Calculated properties

PBEsol gives CuPt-ordered Ga2AsSb (R3m) a volume of 25.6 Å³ per atom. LDA predicts that Ge3Ga2S6 (R3m) has a density of states within about 0.4 eV of the Fermi level of 0.214 states/eV per atom. PET-OMAD-S (machine-learned potential) gives Ti2SeS (Imm2) (+1.5% biaxial strain in the (100) plane, other dimensions held) an energy relative to the unstrained cell of 7.081 meV/atom and a mean in-plane stress, positive in tension of 4.775 GPa. PET-OMAD-S (machine-learned potential) gives In2Al2AsSb3 (Pmm2) (+0.8% isotropic strain within the (100) plane) (remark: without LO-TO splitting) a highest zone-center phonon frequency of 320 cm⁻¹. CHGNet 0.3.0 (machine-learned potential) predicts that LaNi3 (R-3m) (+0.5% isotropic strain within the (0001) plane) has a volume of 15.4 Å³ per atom. Experimentally, unstrained LaNi3 (R-3m) has a volume of 15.56 Å³/atom (diffraction). MACE-MPA-0 (machine-learned potential) gives NaLaZr2O6 (Cmmm) a bulk modulus of 149 GPa. PET-MAD-S 1.6 (machine-learned potential) gives In4Sb3I3 (P2/m) (-0.75% isotropic strain within the (001) plane) a volume of 34.4 Å³ per atom. LDA gives LaAlO3 (P3m1) a formation energy of -3.10 eV per atom. As measured, La2Al2O6 (R-3c) has a formation enthalpy of -3588 kJ/mol (298 K). r2SCAN gives MgZnO2 (P3m1) (-3% isotropic strain within the (10-10) plane) a static dielectric constant of 14.5. SevenNet-0 (machine-learned potential) gives Fe3Co4 (R-3m) (+2.4% uniaxial strain along [11-20]) a volume of 11.3 Å³ per atom. PBEsol gives Nb3AsP2 (Cm) (Cm order with 42% unlike pairs) a volume of 16.1 Å³ per atom. PBEsol predicts that Mg2Zn3O5 (Imm2) (+0.5% isotropic strain within the (010) plane) has a volume of 11.9 Å³ per atom. r2SCAN predicts that RuCu2Al3 (Fmm2) has a volume of 13.6 Å³ per atom. PBE predicts that InGa3Al2N6 (P3m1) has a hole mass (harmonic mean over directions) of 0.706 m_e. rev-vdW-DF2 gives SnGeSb4Te8 (P2/m) (+1.5% uniaxial strain along [100], other dimensions held) (remark: doubtful: the gap is so narrow that the bands may be crossed or inverted) a theoretical smallest direct gap of 0.122 eV. AM05 predicts that Ti4HfCN4 (R3m) (remark: doubtful: it includes the strain energy of another functional's geometry) has a formation energy of -1.83 eV per atom. PBEsol gives AgCu2Ga (F-43m) a lowest optical phonon at the zone centre (negative if imaginary) of 130.1 cm⁻¹. PBE gives Ge3N4 (I-43d) a density of 5.592 g/cm³, a mean distance to the nearest neighbour of 1.865 Å, a lattice constant a of 6.878 Å and a shortest distance from Ge to another atom of 1.865 Å. In experiments on Ge3N4 (phase not stated), the density is 5.2 g/cm³. MACE-MPA-0 (machine-learned potential) gives wurtzite GaAs (P63mc) (+2% (10-10) biaxial strain, out-of-plane dimension fixed) an energy relative to the unstrained cell of 8.489 meV/atom and a mean in-plane stress, positive in tension of 2.686 GPa. PBE gives NiAl (R-3m) (CuPt-type before relaxation) an elastic Debye temperature of 470.3 K. PBEsol gives Ti3MoSi3Ge (Pm) (-2% isotropic strain within the (001) plane) a lattice constant a of 4.358 Å, a lattice constant b of 3.422 Å, a lattice constant c of 7.691 Å, a density of 5.742 g/cm³, a mean distance to the nearest neighbour of 2.558 Å and a shortest distance from Ti to its first shell of neighbours of 2.524 Å. optB88-vdW gives tetragonal scheelite NaO4I (+3% isotropic strain within the (001) plane) a theoretical band gap of 1.35 eV. PBE gives NiAgIn3 (P3m1) (+0.5% biaxial strain in the (10-10) plane) a lattice constant c of 5.573 Å, a density of 8.139 g/cm³, a mean distance to the nearest neighbour of 2.748 Å, a shortest distance from Ni to its first shell of neighbours of 2.709 Å, a longest distance from Ni to its first shell of neighbours of 3.129 Å and a strain normal to the (10-10) plane of -0.479 %. PET-MAD-S 1.6 (machine-learned potential) predicts that NaCl-type HgTe has a volume of 28.4 Å³ per atom. Measurements on HgTe (F-43m) find a volume of 34.01 Å³/atom (diffraction).